Calculations on trigonal SnZn3O4 in P3m1, trigonal with DFT-PBEsol (remark: doubtful: the cell is unstable against strain in DFT) yield an elastic constant C11 of 116.2 GPa, an elastic constant C12 of 124.2 GPa, an elastic constant C13 of 77.27 GPa, an elastic constant C33 of 189.4 GPa and an elastic constant C44 of -556.9 GPa. With HSE03, we obtain for orthorhombic SrTiO3 in Imma, orthorhombic (using the SrSnO3 cell parameters) a calculated smallest direct gap of 2.757 eV. As measured, unstrained SrTiO3 (Pm-3m) has a smallest direct gap of 3.85 eV (spectroscopic ellipsometry at room temperature). Calculations on cubic ordered Sn0.25Si0.75C in P-43m, cubic (-1.2% axial strain in the [111] direction) with DFT (LDA) yield a lattice constant a of 4.479 Å, a density of 4.640 g/cm³, a mean distance to the nearest neighbour of 1.912 Å, a shortest distance from Si to its first shell of neighbours of 1.886 Å, a longest distance from Si to its first shell of neighbours of 1.901 Å and a mean transverse strain of 0.170 %. Calculations on rhombohedral ordered Ge2.5Si1.5C in R3m, rhombohedral (biaxially strained by -3% in the (0001) plane) with GFN1-xTB (tight binding) yield a density of states within about 0.2 eV of the Fermi level of 0.208 states/eV per atom. With DFT-PBE, we obtain for trigonal MnGeN2 in P3m1, trigonal (biaxially strained by +2% in the (0001) plane) (remark: not the ground state) a strain normal to the (0001) plane of -0.708 %. Calculations on RuPdNi2Si8 in P4/mmm with PET-OMat-S (machine-learned potential) (remark: without LO-TO splitting) yield a highest zone-center phonon of 400 cm⁻¹. With DFT-PBE, we obtain for trigonal ordered Ge0.625Si0.375 in P3m1, trigonal (-1% axial strain in the [11-20] direction) an energy relative to the unstrained cell of 0.992 meV/atom and a uniaxial stress, positive in tension of -1.393 GPa. With DFT-PBEsol, we obtain for a 2D form of BiSbSe3 (isotropic in-plane strain of +4%) a mean distance to the nearest neighbour of 2.880 Å, a height between the outermost atoms of 6.625 Å, a shortest distance from Sb to its first shell of neighbours of 2.827 Å and a longest distance from Sb to its first shell of neighbours of 3.011 Å. With DFT-PBE, we obtain for tetragonal TmCu5Co4Sn4 in I4/mcm, tetragonal a volume of 16 Å³ per atom. With DFT-PBE, we obtain for orthorhombic ordered Mg0.6Zn0.4S in Immm, orthorhombic a calculated band gap of 1.4 eV. Calculations on cubic perovskite LaAlO3 (-1.5% axial strain in the [110] direction) with PBE0@PBE yield a calculated smallest direct gap of 5.878 eV. Experiment gives unstrained LaAlO3 (perovskite, R-3c) a band gap of 5.6 eV. Calculations on rhombohedral ordered Si0.5Ge0.5 in R-3m, rhombohedral (+1.5% biaxial strain in (0001), no Poisson relaxation) with DFT-PBEsol (remark: doubtful: the gap is so narrow that the bands may be inverted) yield an electron effective mass of 0.04 electron masses. Calculations on cubic Ag2O in Pn-3m (-1.5% biaxial strain in the (001) plane, other dimensions held) with DFT-PBEsol yield a mean distance to the nearest neighbour of 2.017 Å, a shortest distance from O to its first shell of neighbours of 2.017 Å and a longest distance from O to its first shell of neighbours of 2.017 Å. With DFT-PBEsol, we obtain for orthorhombic TaSb2VO10 in Amm2, orthorhombic (biaxially strained by +2.25% in the (010) plane) a volume of 17 Å³ per atom. Calculations on rhombohedral ordered Cd0.8Zn0.2Se0.8Te0.2 in R3m, rhombohedral with MACE-MPA-0+D3(BJ) (machine-learned potential) yield a formation energy of -0.5 eV per atom. Calculations on tetragonal CdSnO2 in I4mm, tetragonal with DFT-PBE yield a formation energy of -1.2 eV per atom. Calculations on orthorhombic RhCu in Pmma, orthorhombic with revTPSS yield a calculated band gap of 0.0 eV. With DFT-PBEsol, we obtain for rhombohedral YAlO3 in R-3c, rhombohedral (remark: without LO-TO splitting) a highest zone-center phonon of 763 cm⁻¹. With DFT-PBEsol, we obtain for orthorhombic Eu2MgO3 in Immm, orthorhombic (biaxially strained by -0.8% in the (010) plane) a volume of 13 Å³ per atom. With DFT-HSE06, we obtain for a sheet of InSbS3 (on the lattice of BiSbS3) a calculated band gap of 1.4 eV. With PET-OMat-S (machine-learned potential), we obtain for NbMoGe2Si2 in Pm (+1.5% biaxial strain in the (001) plane, other dimensions held) an energy relative to the unstrained cell of 7.500 meV/atom and a mean in-plane stress, positive in tension of 4.892 GPa. Calculations on CuInBr4 in C2/m with MACE-MPA-0+D3(BJ) (machine-learned potential) yield a volume of 27 Å³ per atom. Calculations on hexagonal TiAl in P-6m2, hexagonal (-3% biaxial strain in (0001), no Poisson relaxation) with MACE-MPA-0 (machine-learned potential) yield an energy relative to the unstrained cell of 24.62 meV/atom and a mean in-plane stress, positive in tension of -8.678 GPa. Calculations on monoclinic Ru4Cu3Al3 in C2/m, monoclinic with DFT-r2SCAN yield a lattice constant a of 14.91 Å, a lattice constant b of 2.974 Å, a lattice constant c of 5.969 Å, a density of 8.674 g/cm³, a mean distance to the nearest neighbour of 2.511 Å and a β of the conventional cell of 102.1 °.